Simulation summary

When NiRu₂Zn in P4/mmm is calculated with AM05, the E_f is 0.21 eV atom⁻¹.

When Sr3ZrHf2O9 in P4/mmm is calculated with HSE06, the computed band-gap energy is 5.08 eV.

We ran HSE06@PBE on a 2D sheet of ordered Mo₀.₇₅W₀.₂₅S₂ (+3.2% in-plane biaxial strain) and found that its computed band-gap energy is 1.50 eV.

When Al2O3 in R3m (-2.4% uniaxial strain along [0001]) is calculated with rigid-ion Morse (force field), the volume is 8.7 Å^3/atom. When unstrained Al2O3 (R-3c) is measured, the volume is 8.50 Å³/atom (diffraction).

When AlSc₄InN₆ in C2/m is calculated with PBEsol, the effective mass of electrons is 0.40 m₀.

We ran PBE on a 2D sheet of ordered GeS₁.₅Se₀.₅ (remark: doubtful) and found that its conduction band minimum below the vacuum level is 5.67 eV.

We ran PET-OMAD-S (machine-learned potential) on GeSbCl in P3m1 (remark: doubtful: it relaxed to a cell whose proportions differ from the given one's by over 8%) and found that its volume is 25.0 Å^3/atom.

When ordered PbSi₀.₅Ge₁.₅ in P3m1 (in the Sn₂SiGe₃ lattice) is calculated with PBE, the avg. NN distance r_NN is 2.540 Å and the mean bond length between the Pb site and its 4 nearest neighbours is 2.814 Å.

We ran r2SCAN on VSi in Fm-3m and found that its volume is 14.4 Å^3/atom.

When beta-CuBr in P63mc is calculated with r²SCAN+D3(BJ), the K_0 is 53 GPa. When CuBr (F-43m) is measured, the bulk modulus is 38.7 GPa.

We ran PBEsol on Ca₃Cu₂O₄Cl₂ in I4/mmm (+1.2% uniaxial deformation along [001]) and found that its volume is 14.1 Å^3/atom.

We ran PBE on CoAuAs₂S₂ in P2₁ and found that its a-axis lattice constant is 5.877 Å, its b lattice parameter is 5.914 Å, its length of lattice vector c is 5.964 Å, its ρ is 7.528 g/cm3, its avg. NN distance r_NN is 2.366 Å and its conventional unit-cell parameter β is 90.09 degrees.

We ran rev-vdW-DF2 on VSnSe₄ in P2/m and found that its total magnetic moment per atom is 0.00 μB per atom.

When B₂AsSb in P-4m2 is calculated with PBEsol, the θ_D^el is 548.9 K.

We ran LDA on HfSn₂Se₆ in P-3m1 (in the HfPt₂Se₆ lattice) and found that its density of electronic states g(E) within roughly 0.2 eV on either side of the Fermi level is 0.090 states/eV per atom.

When orthorhombic InS is calculated with PBEsol, the computed band-gap energy is 0.80 eV. In the lab, it shows a band gap of 2.07 eV (β, orthorhombic, indirect).

We ran LDA on MnPtSb in F-43m and found that its density of electronic states g(E) within roughly 0.2 eV on either side of the Fermi level is 0.252 states/eV per atom, its average v_F is 8.031 10⁵ m/s, its spin polarization ratio near the Fermi energy is 94.57 % and its maximum site-projected spin moment is 3.772 Bohr magnetons. Experiment gives MnPtSb (F-43m) an ordered moment of 4.02 μB (half-Heusler, for Mn, spin moment only, XMCD sum rules).

When InGaO₃ in R32 (-2.25% biaxial strain parallel to (0001), zero out-of-plane strain) is calculated with PBE+D3(BJ) (remark: doubtful), the reciprocal of the direction-averaged inverse hole effective mass is 2.249 m₀.

When In₂TeP in Imma (at a pressure of 8 GPa) is calculated with r²SCAN+D3(BJ), the density of electronic states g(E) within roughly 0.2 eV on either side of the Fermi level is 0.165 states/eV per atom.

We ran LDA on YNbO4 in Cmmm (remark: doubtful: it includes the strain energy of another functional's geometry) and found that its E_f is -3.37 eV atom⁻¹.

When HfPtSi in F-43m (+3% uniaxial deformation along [001]) is calculated with PET-OMAD-S+D3(BJ) (machine-learned potential), the E_strain is 6.967 meV per atom and the longitudinal stress in uniaxial tension (+) or compression (−) is 4.122 GPa.

When Ga₂AlSb₃ in Cm is calculated with PET-OMat-S (machine-learned potential), the volume is 30.1 Å^3/atom.

We ran MACE-MPA-0+D3(BJ) (machine-learned potential) on MgLa2TiO6 in P21/c (+2% uniaxial strain along [100]) and found that its E_strain is 3.373 meV per atom and its longitudinal stress in uniaxial tension (+) or compression (−) is 4.482 GPa.

When NaFeAs in P4/nmm (-2% uniaxial deformation along [001]) is calculated with PBE (remark: doubtful), the volume is 17.5 Å^3/atom.

When Mg₂SnTiO₆ in Pmm2 is calculated with r2SCAN, the ρ is 3.931 g/cm3, the avg. NN distance r_NN is 1.928 Å, the a-axis lattice constant is 3.711 Å, the b lattice parameter is 7.425 Å, the length of lattice vector c is 4.772 Å and the mean bond length between the Mg site and its 12 nearest neighbours is 2.699 Å.

When VZrSSe₃ in P3m1 is calculated with MACE-MPA-0 (machine-learned potential) (remark: doubtful: it includes the strain energy of another functional's geometry), the E_f is -0.96 eV atom⁻¹.

We ran r2SCAN on NiGa₄ in I4/mmm and found that its frequency of the lowest Γ-point optical mode (negative values denote imaginary frequencies) is 81.26 cm⁻¹.

When ScInAl2O6 in R3 is calculated with TPSS, the reciprocal of the direction-averaged inverse hole effective mass is 1.971 m₀.

When Cs₄Fe₂O₅ in C2/c is calculated with r2SCAN, the maximum site-projected spin moment is 3.850 Bohr magnetons.

We ran PBE0@PBE on LaYO₃ in P-3m1 (biaxially strained by +1.5% in the (0001) plane) and found that its computed band-gap energy is 6.40 eV.

We ran rVV10 on TiMoSe4 in P2/m and found that its ρ is 5.865 g/cm3, its avg. NN distance r_NN is 2.578 Å, its a-axis lattice constant is 5.999 Å, its b lattice parameter is 3.472 Å, its length of lattice vector c is 6.250 Å and its conventional unit-cell parameter β is 90.15 degrees.

We ran PBEsol on ordered Hf₀.₅Ti₀.₅VSi₄ in Cm (in the HfZr₂TiSi₈ lattice) and found that its computed band-gap energy is 0.00 eV.